First-principles data

compound  space group  system  experimental value  method  remark  result
inverse spinel magnesium gallate  P4_122  -  MgGa2O4 (spinel, Fd-3m): density 5.298 g/cm³ (X-ray density)  r2SCANh  -  calculated minimum direct band gap 4.80 eV; calculated density 5.40 g/cm^3; signed distance to the hull of all other phases (positive above) -53 meV per atom
BiSiS3  R-3  -  -  r2SCAN+rVV10  -  calculated density 4.55 g/cm^3; signed distance to the hull of all other phases (positive above) 51 meV per atom; cohesion energy 3.87 eV per atom
Li2ZnSiTe2Se2  Pc  -  -  the study of doping limits (r2SCAN+rVV10, against HSE06's band edges)  -  p-type pinning energy relative to the VBM 0.62 eV; n-type doping limit (E_CBM − EF) 1.20 eV; min(n-type doping limit below CBM, p-type doping limit above VBM) 0.62 eV
Nb3GaSi5  P3_121  (0001) slab  -  r2SCAN  -  electron work function 3.90 eV
BaTi6O13 (barium hexatitanate)  P-1  (111) slab  -  r2SCAN  -  γ_surf 0.87 J m-2
YPd4AgHg  I-4m2  (001) slab  -  r2SCAN  -  γ_surf 1.18 J m-2
Ag2BiIF4  P4/mmm  (001) slab  -  r2SCAN  may be polar  γ_surf 0.90 J m-2
RbKAl2Ta2O6F6  Cm  -  -  HSE06  -  calculated minimum direct band gap 6.04 eV
La2YAlO6  Cmc2_1  -  -  HSE06  -  calculated band-gap energy 5.59 eV
Ti12AgC8O8  R-3m  (0001) slab, slab: large  -  r2SCAN  -  fluorine adsorption energy calculated with the r²SCAN functional 0.44 eV
CdSb2  I4_122  -  -  r2SCAN+rVV10  -  formation enthalpy -0.04 eV per atom
YBiMgSiO6  Pc  Na interstitial defect  -  the study of a defect (r2SCAN, against HSE06's band edges, with one trapped carrier's self-interaction removed)  -  energy of formation of the defect with the Fermi energy at the gap centre, in the growth limit that favours it 5.18 eV; formation energy of interstitial Na at mid-gap, referenced to elemental Na 3.25 eV
antifluorite potassium oxide  -  -  -  r2SCAN  -  bulk modulus B 32 GPa
cubic indium nitride  -  -  -  r2SCAN  -  G-modulus 55 GPa; tensile modulus 145 GPa
AgIn5Se8  Pmma  -  -  r2SCAN+rVV10  -  total magnetic moment per atom 0.00 μB per atom
MgHg10TcTe4S8  P1  -  -  r2SCAN+rVV10  -  volume per atom 27.9 Å³/atom
Zn2Ti3O8  P-1  -  -  r2SCAN  -  total magnetic moment per atom 0.00 μB per atom
NaLiRh5CuAu4In20  Cm  (100) slab  -  RPBE  -  O adsorption energy (RPBE) 0.12 eV; CO adsorption energy (RPBE) -1.22 eV; ΔE_O* − ΔE_CO* from RPBE 1.34 eV
manganotapiolite (manganese tantalate)  -  -  MnTa2O6 (Pbcn): volume 11.71 Å³/atom (diffraction)  PBE0  -  volume per atom 11.8 Å³/atom
Cu16PdIn8Al8S31  P1  -  -  r2SCANh  -  calculated density 4.28 g/cm^3
NiTh2N3  Immm  (110) slab  -  r2SCAN+rVV10  -  γ_surf 1.58 J m-2
Ti30WMo6N39  P-31m  -  -  r2SCAN  -  G-modulus 186 GPa; tensile modulus 459 GPa
NaTaSe2  P6_3/mmc  -  -  r2SCAN+rVV10  -  formation enthalpy -1.11 eV per atom
Na3Ru4O12  R-3  -  -  r2SCAN  -  formation enthalpy -1.29 eV per atom
Li2ZnSi  P6_3/mmc  -  -  r2SCAN  -  calculated density 2.86 g/cm^3; signed distance to the hull of all other phases (positive above) -46 meV per atom; cohesion energy 2.64 eV per atom; DOS at EF 0.09 per eV per atom
L12 TiAl3  Pm-3m  interstitial N  -  r2SCAN  -  binding energy (BE) of one additional N atom 0.49 eV; relaxation volume of one N interstitial 4.9 Å3; net cell magnetic moment change ΔM for one added N atom 0.00 μ_B
SbO(SO4)F  P2_1/c  -  -  G0W0 with spin-orbit coupling  -  calculated band-gap energy 5.82 eV
CsZr3Te2  P4/nmm  -  -  r2SCAN+rVV10  -  energy per unit area required to peel a layer from the bulk 12.8 meV/Å²
ecandrewsite (zinc metatitanate)  -  -  -  HSE06  -  total magnetic moment per atom 0.00 μB per atom
KGe3P3  Pnma  -  -  r2SCAN+rVV10  -  weighted surface energy of the Wulff shape 0.59 J m-2; proportion of the equilibrium particle surface occupied by the dominant facet type 33 %; ECS flatness 1.78; elongation of the Wulff shape 1; particle sphericity from the Wulff construction 0.87; nanoparticle formation energy (size 5 nm) -0.134 eV per atom
Zr3Ge  I-4  -  -  r2SCAN  -  mean E_vac for a set of vacancies 2.44 eV
NaSi13C12H9  P1  -  -  r2SCAN+rVV10  -  energy gain upon hole self-trapping 0.64 eV; single-particle level of the hole polaron measured from the VBM 1.50 eV